Compound  Space group  Theory  Remark  Calculated band-gap energy [eV]  experimental value
CdMgGe2P4  I-4  HSE06 hybrid DFT  -  2.19  -
AlRb2H2F3  Cmmm  HSE06 hybrid DFT  -  5.75  -
BiHgNa3  P21/m  r2SCAN+rVV10  -  0.00  -
Sn2TiO4  P42/mbc  r2SCANh  -  1.87  optical gap = 1.5 eV (roughly, the onset of the photovoltage, at an unstated temperature, by surface photovoltage spectroscopy, on a powder)
Sn4Sb2P  R-3m  r2SCAN+rVV10  -  0.00  -
wurtzite-stannite FeCu2SiSe4  -  HSE06 hybrid DFT  -  2.12  -
CdNb2O6  Pbcn  r2SCAN meta-GGA  -  4.10  -
Cd3O5H4  P-3m1  DD-r2SCANH with spin-orbit coupling  -  3.64  -
TlSm2Te  Cmcm  HSE06 hybrid DFT  4f levels left out  0.00  -
Hf3O3N2  Cmcm  HSE06 hybrid DFT  -  4.58  -
CdCN2  R-3m  HSE06 hybrid DFT  -  3.65  -
Pb3GeO5  P21  HSE06 hybrid DFT  -  3.31  -